Simulation summary

## WMoS2Se2 [P3m1]
DFT-LDA results
calculated largest gap near EF: 0.668 eV
calculated HOMO-LUMO gap: 0.668 eV
lab value: WMoS2Se2 (alloy, P63/mmc): optical gap 1.74 eV (nanostructure, UV-Vis absorbance)

## Ge3Si2 [R-3m], neutral Ge on the Si site (Ge_Si) (next to 4 Ge), periodic cell with 30 atoms
HSE06@PBE results
remark: doubtful
calculated largest gap near EF: 0.992 eV
calculated HOMO-LUMO gap: 0.992 eV
lab value: Si0.4Ge0.6 (alloy, amorphous): optical gap 1.41 eV (film, hydrogenated alloy)

## BeTe [F-43m]
GGA-PBEsol results
calculated largest gap near EF: 1.836 eV
calculated HOMO-LUMO gap: 1.836 eV
lab value: band gap 2.8 eV (zinc blende, 300 K, indirect, optical reflection)

## Ba3ZrTi2O9 [Amm2], neutral Ba monovacancy (V_Ba) (site 1 of 2), periodic cell with 30 atoms
HSE results
calculated largest gap near EF: 3.212 eV
calculated HOMO-LUMO gap: 0.000 eV
total spin moment per cell: 2 μ_B
maximum local spin moment: 0.352 μ_B

## Al2S3 [R-3c], neutral H interstitial, 40-atom cell
GGA-PBE results
calculated largest gap near EF: 2.043 eV
calculated HOMO-LUMO gap: 0.000 eV
lab value: undoped Al2S3 (wurtzite): band gap 4.1 eV (298 K)

## InGaSc2N4 [P3m1], substitutional C on the N site (C_N) (next to 3 In and 1 Sc), 1 out of 16
GGA-PBE results
calculated largest gap near EF: 0.964 eV
calculated HOMO-LUMO gap: 0.000 eV

## W3S5Se [Cm], Ta substituting for W (next to 5 S and 1 Se), 1 in 9
PBE+D3(BJ) results
calculated largest gap near EF: 0.847 eV
calculated HOMO-LUMO gap: 0.000 eV

## HfZr2TiO8 [I-4], neutral Zr monovacancy (V_Zr) (4-fold site), periodic cell with 24 atoms
GGA-PBEsol results
calculated largest gap near EF: 2.952 eV
calculated HOMO-LUMO gap: 0.000 eV

## Ga3Nb3N8 [P-6]
HSE06@PBE results
remark: doubtful
calculated largest gap near EF: 2.034 eV
calculated HOMO-LUMO gap: 2.034 eV

## GaAl4P4As [Cm], neutral Al monovacancy (V_Al) (site 4 of 4), periodic cell with 30 atoms
GGA-PBE results
remark: doubtful: the moment doesn't fit the electron count, so bands are partly filled on this k-mesh
calculated largest gap near EF: 1.228 eV
calculated HOMO-LUMO gap: 0.000 eV

## CdHfAs2O8 [I-4m2], Ge substituting for As (site 1 of 2), 1 in 6
GGA-PBE results
calculated largest gap near EF: 2.715 eV
calculated HOMO-LUMO gap: 0.000 eV

## hexagonal sodium antimonide [P6_3/mmc], neutral Na monovacancy (V_Na) (11-fold site), periodic cell with 24 atoms
GGA-PBEsol results
calculated largest gap near EF: 0.507 eV
calculated HOMO-LUMO gap: 0.000 eV
lab value: undoped Na3Sb (α, P63/mmc): band gap 1.1 eV

## B2NP [R3m]
GGA-PBE results
calculated largest gap near EF: 0.449 eV
calculated HOMO-LUMO gap: 0.449 eV

## GeSiN2O [Cm]
GGA-PBE results
calculated largest gap near EF: 3.812 eV
calculated HOMO-LUMO gap: 3.812 eV

## LiAlH4 (lithium aluminum hydride) [P-43m], substitutional Cd on the Al site (Cd_Al), 1 out of 8
GGA-PBEsol results
calculated largest gap near EF: 3.022 eV
calculated HOMO-LUMO gap: 0.000 eV

## Hf2Sn2S7Te [Cm]
HSE03 results
calculated largest gap near EF: 0.384 eV
calculated HOMO-LUMO gap: 0.384 eV